First-principles data

HSE06 predicts that cubic Sc₂Ni₆B [No. 225] has a N(E) within ~0.2 eV of EF of 0.641 states/eV per atom.
PET-OMat-S (machine-learned potential) predicts that tetragonal germanium disulfide (GeS₂) [No. 122] has a volume of 25.6 Å^3/atom. As measured, it has a volume of 22.88 Å³/atom (diffraction).